DFT results

Within r²SCAN+U, monoclinic Ca3Mn4Sc2O11 in Cm, No. 8 is found to have a density of 4.38 g/cm³ and an energy above competing phases of 71 meV/atom. monoclinic Ca5Mn3As2F10 in Cm, No. 8 was studied in r²SCAN+U, where its formation energy equals -3.21 eV/atom. Within r2SCAN meta-GGA, TaCrP in P-62m is found to have a formation energy of -0.66 eV/atom. hexagonal GdPdSi in P-6m2, No. 187 was studied in r2SCAN meta-GGA, where its volume equals 19.8 Å³/atom. Within r2SCAN meta-GGA, monoclinic BiHgS2Br in C2/m, No. 12 is found to have an electronic permittivity by r2SCAN of 8.56. tetragonal V7Al3 in I4/m, No. 87 was studied in r2SCAN meta-GGA, where its density equals 5.08 g/cm³, its energy above competing phases equals 21 meV/atom, its cohesive energy equals 4.61 eV/atom and its states at Fermi level equals 0.81 per eV per atom. tetragonal BaIn2Te4 in I-42d, No. 122 was studied in r2SCAN meta-GGA, where its magnetic moment equals 0.00 μB/atom. KNOF2 in Pnma was studied in r2SCAN meta-GGA, where its formation energy equals -1.46 eV/atom. Na3(BF4)F2 in C2/m was studied in r2SCAN meta-GGA, where its density equals 2.50 g/cm³, its energy above competing phases equals 111 meV/atom and its cohesive energy equals 4.45 eV/atom. rhombohedral Li3FeF6 in R-3, No. 148 was studied in r²SCAN+rVV10, where its magnetic moment equals 0.00 μB/atom. Within r2SCAN meta-GGA, MgNiGa in Cmcm is found to have a density of 5.85 g/cm³, a cohesive energy of 3.42 eV/atom and a states at Fermi level of 0.35 per eV per atom. Ba3Co2FeO8 in P3m1 was studied in r²SCAN+U, where its volume equals 14.9 Å³/atom. tetragonal Zr2P in I4/mcm, No. 140 was studied in r2SCAN meta-GGA, where its density equals 6.38 g/cm³, its cohesive energy equals 6.06 eV/atom and its states at Fermi level equals 0.504 per eV per atom. Within r2SCAN meta-GGA, monoclinic BaCrRuH6 in C2/c, No. 15 is found to have a volume of 13.4 Å³/atom. rhombohedral KNbF6 in R3m, No. 160 was studied in DFT (PBE), where its density equals 1.73 g/cm³ and its cohesive energy equals 5.00 eV/atom. Sr2ZnO2Cl2 in I4/mmm was studied in HSE06 hybrid DFT, where its calculated band gap equals 3.43 eV. Experiment gives it a band gap of 3.66 eV (powder, 295 K, diffuse reflectance). Within r2SCAN meta-GGA, monoclinic NiP2 in P2_1/c, No. 14 is found to have a density of 4.94 g/cm³, an energy above competing phases of 7 meV/atom, a cohesive energy of 4.24 eV/atom and a states at Fermi level of 0.06 per eV per atom. Measurements on NiP2 (C2/c) find a density of 4.576 g/cm³ (x-ray). Within DFT (PBE), monoclinic RhSi in P2_1/c, No. 14 is found to have a calculated band gap of 0.00 eV. hexagonal Sc5Sb3 in P6_3/mcm, No. 193 was studied in DFT (PBEsol) (remark: the magnetic order is undecided), where its largest atomic moment equals 0.12 μB, its magnetisation equals 0.03 T, its size of the spin polarisation at Fermi level equals 2 % and its lead of parallel spins over the best other order equals 1 meV per magnetic atom. Within r²SCAN+U, KCuCrF6 in P4mm is found to have a largest atomic moment of 2.33 μB, a magnetisation of 0.00 T and a lead of parallel spins over the best other order of -45 meV per magnetic atom. Within r²SCAN+rVV10, trigonal Si16Sb8As30Te9 in P-3, No. 147 (without spin polarization) is found to have a volume of 26.6 Å³/atom. orthorhombic Co2NiZn in Pmma, No. 51 was studied in r2SCAN meta-GGA, where its calculated band gap equals 0.00 eV. Within r2SCAN meta-GGA, orthorhombic OsBeSi in Pnma, No. 62 is found to have a density of 10.58 g/cm³ and a cohesive energy of 5.93 eV/atom. orthorhombic KBa3Nd2Zn12 in Imm2, No. 44 was studied in r2SCAN meta-GGA, where its volume equals 24.9 Å³/atom.